Computed values

GeSe2 [C222]; r2SCAN+D3(BJ); volume per atom: 26.1 A^3/atom
Zr3STe5 [P3m1]; vdW-DF; volume per atom: 32.9 A^3/atom
Cd3PBrI2 [Pm]; AM05; volume per atom: 35.7 A^3/atom
Mg2Y2LuIn [P-3m1], -1.5% biaxial strain in the (0001) plane; GGA-PBEsol; volume per atom: 24.7 A^3/atom
GeSi5 [C2/m]; HSE; volume per atom: 20.5 A^3/atom
Ta3Ru4Cu [Pmmm], +1.5% uniaxial strain along [001]; HSE; volume per atom: 15.1 A^3/atom
Ti2TaGe6 [C222]; PET-MAD-S 1.6 (machine-learned potential); volume per atom: 15.8 A^3/atom
BaPd2 [P6/mmm]; r²SCAN; volume per atom: 26.0 A^3/atom
2H-WS2, +0.75% uniaxial strain along [11-20]; vdW-DF-cx; volume per atom: 17.7 A^3/atom [measured: unstrained WS2 (P63/mmc): volume 17.68 Å³/atom (diffraction)]
rock-salt CdS; GGA-PBEsol; volume per atom: 19.7 A^3/atom [measured: CdS (F-43m): volume 24.81 Å³/atom (diffraction)]
AuP [Imma]; GGA-PBEsol; volume per atom: 19.9 A^3/atom
InSb; PET-MAD-S 1.6 (machine-learned potential); volume per atom: 35.0 A^3/atom [measured: volume 34.12 Å³/atom (diffraction)]
WAs2 [P63/mmc]; AM05; volume per atom: 18.7 A^3/atom
MgPd5 [P-62m]; HSEsol; volume per atom: 14.7 A^3/atom
Fe4Al3 [I4/mmm]; GGA-PBEsol; volume per atom: 12.1 A^3/atom
GaSbSe [Pm]; r2SCAN+D3(BJ); volume per atom: 29.3 A^3/atom
Ba3Sb2S4Te2 [R-3m]; r2SCAN+rVV10; volume per atom: 31.4 A^3/atom
HfTiGe2 [R-3m]; r²SCAN; volume per atom: 18.6 A^3/atom
ScAlN2 [P-4m2], at 8 GPa; GGA-PBEsol; volume per atom: 11.8 A^3/atom
YNi2B2 [C2/c]; MACE-MPA-0 (machine-learned potential); volume per atom: 12.1 A^3/atom
W2Mo4C5Si [P3m1]; PET-OMat-S (machine-learned potential); volume per atom: 11.2 A^3/atom
Ta2W2Mo [I4mm]; DFT-LDA; volume per atom: 16.0 A^3/atom
Cd5SSe2Te2 [R3m]; GGA-PBEsol (remark: doubtful); volume per atom: 23.6 A^3/atom
LaAg2 [I4/mmm]; GGA-PBEsol; volume per atom: 23.0 A^3/atom